DFT results

Hg6SSe5 in P3m1 by GGA-PBEsol (remark: doubtful) -> single-crystal elastic constant C44 11.83 GPa, isotropic Poisson ratio (VRH) 0.384, longitudinal wave speed cL in a polycrystal 2.956 km s⁻¹, transverse elastic wave velocity in the polycrystal 1.284 km s⁻¹, θD from the mean sound velocity 141.7 K
CoInO3 in Pm-3m by GGA-PBEsol -> formation enthalpy -0.92 eV atom⁻¹
MnO6PbTi2 in R3 by GGA-PBEsol -> magnetization M 0.50 μB per atom
MoS4Ti in P-6m2, [1-100] axis strained uniaxially by -1% by rev-vdW-DF2 -> average volume per atom 18.2 A^3/atom
ferroelectric LiNbO3 in R3c, -3% [1-100] uniaxial strain, lateral dimensions fixed by r²SCAN -> average nearest-neighbour interatomic distance 1.896 angstrom, shortest center-to-vertex distance in the O coordination polyhedron 1.865 angstrom, d_max from O to its first coordination shell 2.251 angstrom
HfSe2 in P63/mmc by r2SCAN+rVV10 -> calculated band gap 0.22 eV [experimental value: HfSe2 (P-3m1): band gap = 1.13 eV (n-type)]
Cs2TaNbO6 in P4/mmm by MACE-MPA-0+D3(BJ) (machine-learned potential) -> frequency of the lowest Γ-point optical mode (negative values denote imaginary frequencies) -315.7 cm⁻¹
BiSbSe4 in Cmmm by MACE-MPA-0 (machine-learned potential) (remark: without LO-TO splitting) -> top zone-centre optical mode 165 cm⁻¹
PbSnTe2 in R-3m by PET-MAD-S 1.6 (machine-learned potential) -> average volume per atom 33.9 A^3/atom
Co6TaW in P4/mmm, [110] axis strained uniaxially by -2.4% by GGA-PBE -> near-Fermi-level density of states (DOS, window half-width ≈ 0.2 eV) 0.911 states/eV per atom, spin polarization P close to the Fermi level 9.24 %, maximum site-projected spin moment 0.198 μB, elastic strain energy 9.032 meV per atom, stress along the uniaxial loading direction (positive for tension) -10.33 GPa
Pb2HfZrO6 in R3m, -1.2% biaxial strain in the (11-20) plane by SevenNet-l3i5+D3(BJ) (machine-learned potential) -> average volume per atom 14.4 A^3/atom
Al6Co2Ni in P-3m1 by SevenNet-0 (machine-learned potential) -> average volume per atom 14.9 A^3/atom
anti-NiAs-type NNb, -3% (11-20) biaxial strain, out-of-plane dimension fixed by GGA-PBE -> Fermi-level density of states 0.189 states/eV per atom, avg. Fermi velocity vF 5.204 10⁵ m/s, elastic strain energy 50.36 meV per atom, average in-plane normal stress (+ tensile, − compressive) -26.52 GPa
Hf2Zr5N7 in R-3m by GGA-PBE -> a 3.238 angstrom, c 55.51 angstrom, ρ_calc 9.004 g/cm^3, average nearest-neighbour interatomic distance 2.279 angstrom, shortest center-to-vertex distance in the Zr coordination polyhedron 2.291 angstrom, d_max from Zr to its first coordination shell 2.321 angstrom
NbIrGe in Pnma, +1.5% biaxial strain in the (001) plane by GGA-PBE -> a 6.599 angstrom, unit cell dimension b 3.982 angstrom, c 7.374 angstrom, ρ_calc 12.26 g/cm^3, average nearest-neighbour interatomic distance 2.551 angstrom, shortest center-to-vertex distance in the Ge coordination polyhedron 2.469 angstrom [experimental value: NbIrGe (Pnma): a = 6.455, b = 3.892, c = 7.411 Å (diffraction, on the paper's own axes)]
O2SnZn in P4mm, at p = 1 GPa by GGA-PBEsol -> near-Fermi-level density of states (DOS, window half-width ≈ 0.4 eV) 0.132 states/eV per atom
CoMg3O4 in Pm by HSE -> calculated band gap 3.27 eV
Mg3Sn in Pm-3m by GGA-PBE -> near-Fermi-level density of states (DOS, window half-width ≈ 0.2 eV) 0.407 states/eV per atom, Voigt–Reuss–Hill shear modulus 23.14 GPa, E_VRH 58.86 GPa, single-crystal elastic constant C11 77.43 GPa, single-crystal elastic constant C12 25.71 GPa, single-crystal elastic constant C44 21.49 GPa
Cd3Ge2N6Si in C2/m, in the Zn3SiGe2N6 lattice by r²SCAN (remark: doubtful) -> directionally averaged hole effective mass (harmonic mean) 0.583 mₑ
Co3Pd3PtW in P-4m2 by GGA-PBEsol -> average volume per atom 13.1 A^3/atom
O6Ti3V in Pm by SCAN (remark: doubtful: it includes the strain energy of another functional's geometry) -> formation enthalpy -3.00 eV atom⁻¹
Mg2Zn2S3Se in P3m1, -1.6% biaxial strain in the (0001) plane by GGA-PBEsol -> out-of-plane strain ε⊥ for the (0001) orientation 1.256 %
CoErH6V2 in Amm2 by PET-OMat-S (machine-learned potential) (remark: not the ground state) -> formation enthalpy -0.16 eV atom⁻¹
CrSb in P63/mmc, on the lattice of CrAs by GGA-PBEsol (remark: doubtful) -> near-Fermi-level density of states (DOS, window half-width ≈ 0.2 eV) 0.695 states/eV per atom, avg. Fermi velocity vF 3.146 10⁵ m/s
In2N5Sc2Y in R-3m, under biaxial strain of -0.8% in the (0001) plane by GGA-PBEsol -> calculated band gap 0.56 eV
NbW in Pm-3m by GGA-PBE -> bulk elastic modulus 233 GPa
CGe7Si8 in Amm2, [100] axis strained uniaxially by +2% by GGA-PBEsol -> average volume per atom 19.9 A^3/atom
Ta4Mo2RuCo in R-3m, -1% biaxial strain in the (0001) plane by GGA-PBEsol -> near-Fermi-level density of states (DOS, window half-width ≈ 0.2 eV) 0.486 states/eV per atom, spin polarization P close to the Fermi level 43.74 %, maximum site-projected spin moment 1.010 μB, elastic strain energy 4.026 meV per atom, average in-plane normal stress (+ tensile, − compressive) -4.093 GPa
HfS2, sheet by rVV10 -> valence band maximum below the vacuum level 6.57 eV
ordered Ge0.5Sn0.5O in P4/nmm by SevenNet-0 (machine-learned potential) (remark: doubtful: it includes the strain energy of another functional's geometry) -> formation enthalpy -1.20 eV atom⁻¹
Fe3NiP in Pm-3m by DFT-LDA (remark: doubtful) -> formation enthalpy 0.55 eV atom⁻¹
ordered Ga0.5In0.5Sb in Cm by PET-MAD-S 1.6 (machine-learned potential) -> bulk elastic modulus 47 GPa